## MgZn₂Te₃ (P6₃mc), in the CdZn₂Te₃ lattice
PBEsol results
lowest optical phonon at the zone centre (negative if imaginary): 19.98 cm⁻¹

## α-Ti
EAM (force field) results
remark: without LO-TO splitting
top optical phonon: 288 cm-1

## Fe₇Co (C2/m), ε_[001] = +3%, uniaxial
PBE results
longest distance from Co to its first shell of neighbours: 2.536 Å
mean transverse strain: -0.760 %

## MgAl2ZrO6 (P4/mmm)
SCAN results
energy of formation: -3.04 eV/atom

## PdNi₃Si₄ (Pm), ε_[001] = -2%, uniaxial
GFN1-xTB (tight binding) results
remark: doubtful: it relaxed to a cell whose proportions differ from the given one's by over 8%
energy relative to the unstrained cell: 1.300 meV/atom
uniaxial stress, positive in tension: -1.575 GPa

## ordered Sn₀.₅Si₀.₅O₂ (Cmmm)
PBE results
lowest optical phonon at the zone centre (negative if imaginary): 142.1 cm⁻¹

## YSc₃Ga₃N₇ (I4mm), in the YSc₃In₃N₇ lattice
PBE results
remark: doubtful: a control may not isolate what it is meant to, or may not be quite as described
mean distance to the nearest neighbour: 2.124 Å
mean distance from the Ga site to its 6 nearest neighbours: 2.244 Å

## W₂Mo₅N₇ (P6̄m2), +2% (0001) biaxial strain
r2SCAN results
volume: 10.5 Å³/atom

## ScNiBi (F4̄3m), in the YNiBi lattice
MACE-MPA-0 (machine-learned potential) results
bulk modulus: 57 GPa

## HfZr₂N₃ (C2/m)
PBEsol results
density of states within about 0.4 eV of the Fermi level: 0.319 states/eV per atom

## Ti3PtSi4 (Pm), +2% biaxial strain in the (001) plane
PBE results
density of states within about 0.2 eV of the Fermi level: 0.676 states/eV per atom

## wurtzite InAs (P6₃mc)
MACE-MPA-0 (machine-learned potential) results
energy relative to the P4/mmm structure: -410.3 meV/atom

## TaWN2 (P-6)
PET-OMat-S (machine-learned potential) results
volume: 11.2 Å³/atom

## PtPdSi2 (Pmn21), +1.2% uniaxial strain along [100]
PBEsol results
longest distance from Pd to its first shell of neighbours: 2.895 Å
mean transverse strain: -0.466 %

## ScAlO₃ (R32)
SevenNet-l3i5 (machine-learned potential) results
elastic constant C44: 90.81 GPa

## TlGaTe₂ (I4/mcm)
PBEsol results
density: 7.896 g/cm³
mean distance to the nearest neighbour: 3.028 Å
lattice constant a: 7.919 Å
lattice constant c: 7.101 Å
mean distance from the Tl site to its 4 nearest neighbours: 2.920 Å
expt.: a = 8.429 Å

## hexagonal close-packed Zr, ε_[0001] = +1%, uniaxial
PBEsol results
remark: without LO-TO splitting
top optical phonon: 159 cm-1

## InAl2As2P (P3m1)
HSE03 results
computed smallest direct gap: 1.469 eV

## ZnWO4 (P2/c), +1.5% shear strain between [100] and [010]
PBEsol results
mean electron mass: 1.38 m_e

## beta-Si₃N₄
PET-OMat-S (machine-learned potential) results
volume: 10.6 Å³/atom
expt.: volume 10.39 Å³/atom (200 K, diffraction)

## Sc2SeTe2 (P-6m2), +2% biaxial strain in the (0001) plane
PBE results
strain normal to the (0001) plane: -0.371 %

## MoSSe (P-6m2), +1% uniaxial strain along [11-20]
LDA results
hole mass (harmonic mean over directions): 0.786 m_e

## GeSe, 2D form, in-plane strain: -0.8%, biaxial
MS2 results
energy relative to the unstrained cell: 1.233 meV/atom
mean in-plane stress, positive in tension: -0.491 N/m

## LiDy₄MnCd₂ (R3̄m)
SevenNet-l3i5 (machine-learned potential) results
bulk modulus: 46 GPa

## LuScO₃ (R3m)
PBEsol results
lowest optical phonon at the zone centre (negative if imaginary): 120.9 cm⁻¹
mean electronic relative permittivity: 4.313
long-wavelength refractive index (mean over directions): 2.077
birefringence (extraordinary less ordinary index): -0.005

## CuAlI₄, 2D form
PBE+D3(BJ) results
mean electron mass: 0.61 m_e

## Li₈SnO₆ (P6₃cm)
PBE results
remark: doubtful: it includes the strain energy of another functional's geometry
energy of formation: -1.80 eV/atom

## AlCN2 (P63/mmc), on the lattice of InCN2
optB88-vdW results
remark: doubtful
density of states within about 0.2 eV of the Fermi level: 0.246 states/eV per atom

## PbTiO₃ (R3m)
HSE06 results
computed smallest direct gap: 3.671 eV

## ordered Sc₀.₅Al₀.₅N (R3̄m)
PBEsol results
computed band gap: 0.41 eV

## h-ScN (P6₃/mmc)
rev-vdW-DF2 results
computed smallest direct gap: 1.125 eV
expt.: ScN (rock-salt, Fm-3m): smallest direct gap 2.1 eV

## PbFe₂SnO₆ (P4/mmm)
PBEsol+U results
remark: doubtful
spin polarisation near the Fermi level: 51.53 %